{"compound": "Rb2KFeF6", "space_group": "Fm-3m", "system": "(100) surface", "method": "r²SCAN+U", "ionization potential [eV]": 5.63}
{"compound": "monoclinic Zr15VSi16", "space_group": "#8", "system": "dilute solid solution of vanadium", "method": "r2SCAN", "dissolution energy of the dopant [eV]": -0.05, "dopant solution energy at the solubility limit [eV]": 1.18, "dopant relaxation volume [Å³]": -7.6, "vacancy–solute binding energy Eb [eV]": 0.20}
{"compound": "orthorhombic LuSc2", "space_group": "#63", "method": "r²SCAN+rVV10", "highest magnetic moment on any atom [Bohr magnetons]": 0.46, "spontaneous magnetization [T]": 0.29, "modulus of the electron spin polarization P(EF) [%]": 11, "energy gain of the FM state over the most stable alternative spin configuration [meV per magnetic atom]": 11}
{"compound": "rhombohedral InSbTe2", "space_group": "#166", "method": "r²SCAN+rVV10", "rigidity modulus [GPa]": 25, "Young modulus [GPa]": 63}
{"compound": "hexagonal AgAuAl2O4", "space_group": "#187", "method": "r2SCAN", "incompressibility [GPa]": 184}
{"compound": "orthorhombic YGaN2", "space_group": "#33", "method": "r2SCAN", "mass density [g/cm3]": 5.41, "formation energy ΔEcp relative to the most competing phases [meV atom⁻¹]": 181, "energy of cohesion [eV/atom]": 5.26}
{"compound": "orthorhombic SrNi10P6", "space_group": "#62", "experimental value": "volume = 13.30 Å³/atom (diffraction)", "method": "r2SCAN", "volume [Å³/atom]": 13.0}
{"compound": "Ca47MnSn16O16", "space_group": "I4/mmm", "method": "r2SCAN", "mass density [g/cm3]": 3.82, "formation energy ΔEcp relative to the most competing phases [meV atom⁻¹]": 17, "energy of cohesion [eV/atom]": 4.26}
{"compound": "cubic Sc3TaN4", "space_group": "#221", "system": "neutral nitrogen vacancy (VN)", "method": "r2SCAN", "ΔM_tot per vacancy [Bohr magnetons]": 0.00}
{"compound": "orthorhombic ordered Cd0.25Zn0.75Se", "space_group": "#31", "method": "r²SCAN+rVV10", "magnetic moment [μ_B/atom]": 0.00}
{"compound": "K3In2Te4", "space_group": "Pnnm", "method": "r2SCAN", "volume [Å³/atom]": 39.2}
{"compound": "Ti2Ta3Mo4", "space_group": "I4/mmm", "system": "(103) surface", "method": "LDA", "surface formation energy [J/m^2]": 2.98}